Simulation summary

Formula & Symmetry & System & Functional & Remark & Calculated band gap [eV] & experimental value \\
\hline
ScAl₃N₄ & Pm & under biaxial strain of +2% in the (100) plane & DFT-HSE06 & - & 4.60 & - \\
PtTe₅ & P2/m & shear strain of +1.12% between the [010] and [100] directions & DFT-HSE06 & - & 0.00 & - \\
AgAuICl & Cm & - & evGW@r2SCAN & - & 3.74 & - \\
Mg₃ZnO & Pm3̄m & - & DFT-HSE06 & - & 0.00 & - \\
Sc₂Ni₂Si & Immm & under biaxial strain of -0.75% in the (001) plane & HSE12s & - & 0.00 & - \\
TiCoCuSn & F4̄3m & - & MN15 & - & 1.64 & - \\
wolframite-type GaTaO4 & P2/c & +1% uniaxial strain along [100] & DFT-PBEsol & - & 3.50 & unstrained GaTaO4 (P2/c): band gap = 4.61 eV (powder, diffuse reflectance) \\
Ca₄Ta₂O₉ & P6₃/m & - & DFT-HSE06 & - & 6.21 & - \\
MgLaCd₂ & Fm3̄m & - & DFT-r2SCAN & - & 0.00 & - \\
SnGe₂SiO₈ & Cmmm & - & DFT-r2SCAN & - & 2.70 & - \\
Nb₄ZnSiC₂ & P6̄m2 & - & DFT-HSE06 & - & 0.00 & - \\
chalcopyrite ZnGeAs₂ & - & +3.6% biaxial strain parallel to (110), zero out-of-plane strain & DFT-r2SCAN & doubtful: the gap is so narrow that the bands may be crossed or inverted & 0.11 & unstrained ZnGeAs2 (I-42d): band gap = 1.16 eV (thermal gap, extrapolated to 0 K, conductivity) \\
KNaCdO₂ & C2/m & - & DFT-HSE06 & - & 2.47 & - \\
TaCr₂ & Fd3̄m & +2% uniaxial deformation along [111], cell otherwise fixed & DFT-HSE06 & - & 0.00 & - \\
LaNi2SbC & Cmcm & - & PBEsol+DMFT & - & 0.00 & - \\
Sc₃In₃Ga₂N₈ & P2/m & under biaxial strain of -2.4% in the (010) plane & DFT-HSE06 & - & 2.49 & - \\
Al2PSb & R3m & -1.5% biaxial strain in the (10-10) plane & MS1 & - & 0.80 & - \\
CrWCu₈ & P2/m & - & DFT-r2SCAN & - & 0.00 & - \\
CaGe₃S₄ & Pm & under biaxial strain of +2.4% in the (010) plane & r2SCANh & - & 1.22 & - \\
MgPb₂Se₃ & P3̄m1 & under biaxial strain of +1.2% in the (0001) plane & B3LYP & - & 1.48 & - \\
KRbS & P4₂/mmc & - & DSH & - & 4.30 & - \\
CsRb₃TeSe & I2₁2₁2₁ & - & DFT-HSE06 & - & 2.53 & - \\
ScRuCo₂C & P4/mmm & under biaxial strain of -1% in the (001) plane & DFT-HSE06 & - & 0.00 & - \\
TiRhNiCu & Pmmm & on the lattice of HfRhNiCu & DFT-HSE06 & - & 0.00 & - \\
V₅NbC₂N₄ & Amm2 & - & DFT-PBEsol & - & 0.00 & - \\
In3AlP4 & R3m & - & DFT-HSE06 & - & 1.91 & In3AlP4 (alloy, P63mc): band gap = 2.05 eV (nanostructure, 300 K, cathodoluminescence) \\
PbGeP₂ & I4̄2d & - & SCAN & doubtful: the gap is so narrow that the bands may be crossed or inverted & 0.03 & - \\
AlSiAs & Cm & - & AM05 & - & 0.99 & - \\
AlNbO₄ & F4̄3m & at p = 2 GPa & DFT-r2SCAN & - & 5.56 & - \\
Al₅N₂As₂Sb & R3m & - & DFT-PBEsol & - & 0.00 & - \\
RbGaIn2Cl6 & R3 & on the lattice of RbScIn2Cl6 & DD-r2SCANH & - & 5.11 & - \\
wurtzite BeTe & - & under biaxial strain of +1.2% in the (0001) plane & N12-SX & - & 2.92 & unstrained BeTe (F-43m): band gap = 2.8 eV \\